At the GW (G₀W₀@r2SCAN) level, cotunnite HfO$_{2}$ (space group Pnma) (+1.2% biaxial strain parallel to (001)) shows a theoretical band gap of 4.92 eV. Measurements on unstrained HfO2 (phase not stated) find a band gap of 5.5 eV (bulk).
According to r2SCAN, Ba$_{3}$Sn$_{2}$PbO$_{9}$ (space group P$\bar{3}$m1) has a theoretical band gap of 0.41 eV.
According to BEEF-vdW, HfNbVN$_{3}$ (space group P312) has a theoretical band gap of 0.00 eV.
At the PBEsol+D3 level, AgCuHgSiS4 (space group I-4) shows a theoretical band gap of 0.50 eV.
According to optB88-vdW, TaAs$_{2}$ (space group P$\bar{1}$) has a theoretical band gap of 0.00 eV.
At the HSE06 level, Hf$_{2}$Ge (space group I4/mcm) (under uniaxial strain of +4.5% in the [100] direction, other dimensions fixed) shows a theoretical band gap of 0.00 eV. Experimentally, unstrained Hf2Ge (I4/mcm) has a band gap of 0 eV (metallic, no gap).
At the M05 level, MgCdTe$_{2}$ (space group P$\bar{4}$m2) (under 0.5 GPa) shows a theoretical band gap of 3.42 eV.
According to PBEsol+DMFT, LiRh$_{2}$Si (space group Immm) has a theoretical band gap of 0.00 eV.
At the r2SCAN0 level, 2H-MoTe2 (space group P63/mmc) (-1% uniaxial strain along [1-100]) shows a theoretical band gap of 1.91 eV. In the lab, unstrained MoTe2 (P63/mmc) shows a band gap of 1.0 eV (indirect, bulk).
At the TASK level, MgB$_{2}$GeN$_{4}$ (space group I$\bar{4}$2m) (uniaxial strain ∥ [100]: +1.2%) shows a theoretical band gap of 4.28 eV.
According to HSE06, orthorhombic tridymite (SiO$_{2}$) (space group C222$_{1}$) (uniaxial strain ∥ [001]: -2%) has a theoretical band gap of 7.46 eV. When unstrained SiO2 (phase not stated) is measured, the band gap is 9.0 eV (indirect).
At the r2SCAN level, Si (space group Ia-3) (+1% biaxial strain in the (111) plane, other dimensions held) shows a theoretical band gap of 0.00 eV. Experimentally, unstrained Si (BC8, Ia-3) has a band gap of 0.03 eV (direct).
According to PBEsol, CrVO4-type InVO$_{4}$ has a theoretical band gap of 3.09 eV.
According to HSE06, K$_{2}$HfCl$_{2}$I$_{4}$ (space group C2/m) (under uniaxial strain of +2.4% in the [001] direction, other dimensions fixed) has a theoretical band gap of 3.05 eV.
At the DD-RSH-CAM level, Rb$_{4}$SeS$_{5}$ (space group Cm) shows a theoretical band gap of 3.32 eV.
According to optB88-vdW, NbMo$_{2}$ (space group Fd$\bar{3}$m) has a theoretical band gap of 0.00 eV.